Computed values

PtIr3Ge2Si2 [Amm2] | HSE06 (remark: doubtful: it includes the strain energy of another functional's geometry) | E_form: -0.4 eV/atom
BaLaCuO4 [I4mm], +3% biaxial strain in the (001) plane | LAK | density of states N(E) averaged over approximately E_F ± 0.2 eV: 0.226 states/eV per atom
PtNi3O6 [R3], +3% biaxial strain in the (0001) plane, other dimensions held | PBEsol | frequency of the lowest Γ-point optical mode (negative values denote imaginary frequencies): 159.1 cm-1
ordered Rb1.5Na1.5As [R-3m] | PBEsol (remark: doubtful: the gap is so narrow that the bands may be crossed or inverted) | calculated band gap: 0.1 eV
Co3Al2Ge2 [Immm], +1% biaxial strain in the (100) plane | PBEsol | density of states N(E) averaged over approximately E_F ± 0.2 eV: 0.457 states/eV per atom | E(ε) − E(0): 2.141 meV/atom | mean in-plane normal stress in the tension-positive convention: 2.812 GPa
WZrSiGe [Pmm2] | PET-OMAD-S (machine-learned potential) | bulk modulus B: 158 GPa
TlBiTe2 [R3m] | BLYP | E_form: -0.3 eV/atom
NaMoCl6 [R-3], +1% uniaxial strain along [0001] | PBEsol+DMFT | largest lasting magnetic moment of any d shell in the paramagnetic regime: 0.902 Bohr magnetons | maximum instantaneous local moment of a d shell: 1.812 Bohr magnetons | QP mass enhancement: 1.749
NbPt2 [I4/mmm] | r2SCAN+SOC | density of states N(E) averaged over approximately E_F ± 0.2 eV: 0.452 states/eV per atom | average v_F: 4.764 10⁵ m/s
ordered Sn0.5Ge0.5 [P63mc], -0.5% uniaxial strain along [0001] | mBEEF | density of states N(E) averaged over approximately E_F ± 0.2 eV: 0.029 states/eV per atom
TiNbWAl [P4mm], at 2.5 GPa | r2SCAN | volumetric strain: -1.440 %
MgSiAsP [I212121] | DD-r2SCANH | calculated band gap: 2.0 eV
cubic LuH2, +1.5% shear strain between [001] and [110] | rSCAN | density of states N(E) averaged over approximately E_F ± 0.2 eV: 0.181 states/eV per atom | average v_F: 7.692 10⁵ m/s | E(ε) − E(0): 0.625 meV/atom | shearing stress: 1.276 GPa
wurtzite BeTe [P63mc], +1.5% biaxial strain in the (11-20) plane | r2SCAN | frequency of the lowest Γ-point optical mode (negative values denote imaginary frequencies): 70.22 cm-1 | average κ_L at 300 K: 51.75 W/(m K) | κ_ph(300 K) perpendicular to the c axis: 52.43 W/(m K) | c-axis lattice thermal conductivity at 300 K: 50.39 W/(m K) | average κ_L at 300 K (isotopically pure): 91.72 W/(m K)
L21 TaFe2Al, +2.4% biaxial strain in the (110) plane | PET-OMat-S (machine-learned potential) | average volume per atom: 13 Å^3/atom
WMoIrNi [Pmmm] | PBEsol | frequency of the lowest Γ-point optical mode (negative values denote imaginary frequencies): 131.7 cm-1
Cu3Au-type VPt3, +3% uniaxial strain along [001] | GAM | average volume per atom: 15 Å^3/atom [experiment: unstrained VPt3 (Pm-3m): volume 14.49 Å³/atom (diffraction)]
ZrHf2S2Se4 [C2/m] | rVV10 (remark: doubtful) | effective mass of electrons: 0.51 mₑ
YRuZn [P-6m2] | PET-OMAD-S (machine-learned potential) | shear modulus (VRH average): 34.89 GPa | VRH Young's modulus: 94.15 GPa | elastic stiffness c11: 183.3 GPa | elastic stiffness c12: 123.9 GPa | elastic stiffness c13: 70.46 GPa | elastic stiffness c33: 108.3 GPa
MoMn3Ge2C2 [P3m1] | PBEsol | E_form: -0.2 eV/atom
MgInBi [F-43m] | TM | E_form: 0.0 eV/atom
PtPbF6 [R-3] | PBEsol | crystallographic density D_x: 6.556 g/cm3 | average nearest-neighbour interatomic distance: 2.007 Å | lattice parameter along the a axis: 5.444 Å | unit-cell edge length c: 15.29 Å | avg. NN distance at the Pt site (6 neighbors): 1.944 Å [experiment: PtPbF6 (BaGeF6 type, R-3m): density 7.98 g/cm³ (powder)]
LaScO3 [P-6m2] | PET-MAD-S 1.6 (machine-learned potential) (remark: without LO-TO splitting) | top zone-centre optical mode: 691 cm-1
GeSn2SiO8 [Cmm2] | r2SCAN | isotropic aggregate V_S: 4.535 km s⁻¹ | Debye temperature Θ_D from the average sound velocity: 691.3 K